{"compound": "Ga3AlP3As", "space_group": "R3m, #160", "system": "neutral As vacancy (VAs), 32-atom cell, from the pure elements", "method": "PET-OMat-S+D3(BJ) (machine-learned potential)", "formation energy [eV]": 3.3}
{"compound": "Al2AsSb", "space_group": "P3m1", "system": "(11-20) surface, 4.2 Å film", "method": "PBEsol", "ionization potential [eV]": 5.5}
{"compound": "(110) L10 MnGa surface", "space_group": "P4/mmm, #123", "system": "9.6 Å film", "method": "AM05", "net magnetic moment [μB per atom]": 1.4}
{"compound": "(100) In5As2Sb3 surface", "space_group": "I-4m2, #119", "system": "9.2 Å film", "method": "LDA", "electron affinity [eV]": 4.2}
{"compound": "WMoS2Se2", "space_group": "P3m1", "system": "neutral W-on-Mo antisite, 24-atom cell", "experiment": "WMoS2Se2 (alloy, P63/mmc): optical gap = 1.74 eV (nanostructure, UV-Vis absorbance)", "method": "LDA", "calculated widest gap near the Fermi level [eV]": 0.670, "calculated gap between filled and empty levels [eV]": 0.670}
{"compound": "MgZnSe2 (magnesium zinc selenide)", "space_group": "P3m1, #156", "system": "neutral Zn vacancy (VZn), 36-atom cell", "method": "PBE", "net spin moment of the cell [μB]": 1.999, "largest spin moment on one atom [μB]": 0.211}
{"compound": "(311) fcc Rh surface", "system": "12.5 Å film", "method": "PBEsol", "density of states within about 0.2 eV of the Fermi level [states/eV per atom]": 1.504}
{"compound": "HfZrN2 (hafnium zirconium nitride)", "space_group": "P-6m2, #187", "system": "(11-20) facet, 6.2 Å film", "method": "PBE", "density of states within about 0.2 eV of the Fermi level [states/eV per atom]": 0.574}
{"compound": "LaNi2Ge2 (lanthanum nickel germanide)", "space_group": "I4/mmm, #139", "method": "r2SCAN", "density of states within about 0.2 eV of the Fermi level [states/eV per atom]": 0.724}
{"compound": "wurtzite AlN", "space_group": "P63mc", "system": "(10-10) surface, 5.4 Å film", "experiment": "AlN (P63mc): electron affinity = 1.9 eV", "method": "PBEsol", "electron affinity [eV]": 3.2}
{"compound": "Cu3In2AlO6 (copper indium aluminum oxide)", "space_group": "C2/m, #12", "method": "PBEsol", "remark": "doubtful", "static dielectric constant": 9}
{"compound": "SiGeO4", "space_group": "C2221, #20", "method": "PBE", "remark": "doubtful: it includes the strain energy of another functional's geometry", "formation energy [eV per atom]": -2.2}
{"compound": "ZnCd2Hg3S3Te3", "space_group": "Cm, #8", "method": "r2SCAN", "shortest distance between two atoms [Å]": 2.322}
{"compound": "GaAl7", "space_group": "Cmmm", "system": "neutral Ga-on-Al antisite (next to 12 Al), 32-atom cell, Ga-rich", "method": "LDA", "remark": "doubtful: it includes the strain energy of another functional's geometry", "formation energy [eV]": 0.1}
{"compound": "Si2N2O", "space_group": "Cmc21", "system": "F substituting for O, 1 in 6", "method": "PBE", "remark": "doubtful: it includes the strain energy of another functional's geometry", "substitution energy [eV]": 3.6}
{"compound": "In3Ga3Se4Te2", "space_group": "Cm, #8", "system": "two-dimensional structure, 2 layers", "method": "LDA", "remark": "doubtful", "electron affinity [eV]": 4.5}